Simulation summary

- CoPt₃Ni₂ in P4/mmm: PET-OMat-S (machine-learned potential) elastic constant C44 110.3 GPa, Poisson's ratio (Hill) 0.302, vL (polycrystal) 4.457 km/s, aggregate shear-wave velocity VS 2.372 km/s, ΘD (elastic) 332.5 K
- Al₆P₅N in P31m: PBEsol (remark: doubtful: it includes the strain energy of another functional's geometry) heat of formation -0.7 eV per atom
- IrCo₂(112̄0) surface in P3̄m1, 5.3 Å slab: PBE calculated band gap 0.0 eV
- SnWS₂Se₂ in P6̄m2: PBE density of states within about 0.4 eV of the Fermi energy 0.398 states/eV per atom
- PtCuAl₃ in P3m1: PBEsol length of lattice vector a 4.201 Å, unit cell dimension c 5.023 Å
- Sn₂S₃Se in P3m1: PBE+D3(BJ) length of lattice vector a 3.709 Å, unit cell dimension c 23.51 Å
- rhombohedral Sb in R-3m, (11-20) surface, 6.6 Å film: r²SCAN VBM depth below vacuum 4.8 eV
- HfZrTiN₃ in Imm2, neutral antisite Ti on the Hf sublattice, 30-atom supercell: PBEsol density of states within about 0.4 eV of the Fermi energy 0.397 states/eV per atom
- nickel monoaluminide (NiAl) in C2/m: r²SCAN mean atomic volume 12 Å³ per atom [measured: NiAl (Pm-3m): volume 11.96 Å³/atom (diffraction)]
- PtCoAl(100) surface in I4mm, 5.5 Å slab: MACE-MPA-0 (machine-learned potential) γ_surf 1.5 J/m2
- CdTeMoO₆ in P4̄2₁m: PBE+D3(BJ) CBM effective mass 1.61 m0
- silicon nitride (Si₃N₄), (0001) film, ~7 Å thick, outermost N replaced by Sb: HSE06@PBE VBM depth below vacuum 5.7 eV
- MgZnO2 in P3m1, (11-20) surface, 8.2 Å film: PBE average nearest-neighbor distance 1.944 Å, height difference between the highest and lowest nuclei in the film 6.646 Å, minimum atomic pair distance r_min 1.887 Å
- CoNiSi₄ in R3̄m, neutral antisite Co on the Ni sublattice, 24-atom supercell: RPBE density of states within about 0.4 eV of the Fermi energy 0.225 states/eV per atom
- C14 TaCr₂: PBEsol density of states within about 0.4 eV of the Fermi energy 0.950 states/eV per atom
- ScRh3B in Pm-3m, C substituting for B, 25% C: LDA density of states within about 0.4 eV of the Fermi energy 0.468 states/eV per atom
- AlTaCSi in R3m, (11-20) surface, 7.6 Å film: PBEsol electron work function 4.1 eV
- MgZnSiO4 in Imma: MACE-MPA-0 (machine-learned potential) isotropic shear modulus μ (Hill approximation) 87.67 GPa, Hill Young's modulus EH 224.0 GPa, highest zone-center phonon frequency of the computed cell 775.1 1/cm
- SiSb₂O₇ in P6₃/m: r²SCAN length of lattice vector a 5.049 Å, unit cell dimension c 13.16 Å, density ρ 4.385 g/cc, average nearest-neighbor distance 1.811 Å, mean Sb–neighbor distance (4 nearest neighbors) 1.879 Å
- LiBiSeTe(100) surface in Pmn2₁, 4.4 Å slab: rev-vdW-DF2 electron affinity χ 3.7 eV
- L12 Fe3Ga in Pm-3m, (111) surface, 4.2 Å film: PBEsol electron work function 4.9 eV
- Na₆SbBi in P6̄m2, neutral Na self-interstitial, 24-atom supercell, referenced to the pure elements: PBE+D4 (remark: doubtful: it includes the strain energy of another functional's geometry) E_form 0.5 eV
- Cu₃Pt in Pm3̄m, Ga atom occupying a Cu lattice site, substitution level 1/24: r²SCAN density of states within about 0.4 eV of the Fermi energy 0.301 states/eV per atom
- 4H-silicon carbide, Al atom occupying a Si lattice site (site 2 of 2), substitution level 1/16: PBE (remark: doubtful: it includes the strain energy of another functional's geometry) energy of substitution 1.7 eV
- SnGe₂SiO₈ in Pmmm: SevenNet-l3i5 (machine-learned potential) K0 219 GPa
- HCdOCl in P6₃mc, S atom occupying a Cl lattice site, substitution level 1/8: MS2 calculated maximum bandgap in the neighbourhood of the Fermi energy 1.751 eV, calculated energy gap between occupied and unoccupied states 0.000 eV
- titanium dioxide (TiO₂) in C2, Al atom occupying a Ti lattice site (site 4 of 4), 12.5% Al substitution: PBEsol total spin magnetic moment of the cell 1 μ_B, maximum local spin moment 0.492 μ_B
- KNa₅Au₂O₂ in I4/mmm: r²SCAN CBM effective mass 0.30 m0
- α-quartz silica(0001) surface, 5.5 Å slab: HSE06@PBE VBM depth below vacuum 9.6 eV [measured: SiO2 (amorphous): ionisation energy 9.4 eV]
- CaB6 in Pm-3m, (110) surface, 8.8 Å film: LDA electron work function 5.3 eV [measured: CaB6 (Pm-3m): work function 2.86 eV (thermionic emission)]
- iridium (Ir), neutral vacancy, 36-atom supercell, referenced to the pure elements: AM05 (remark: doubtful: it includes the strain energy of another functional's geometry) E_form 2.2 eV [measured: Ir (Fm-3m): vacancy formation energy 1.97 eV]
- CdHgTe₂ in P3m1, neutral Te-site vacancy (next to 1 Cd and 3 Hg), 36-atom supercell, referenced to the pure elements: r²SCAN E_form 2.3 eV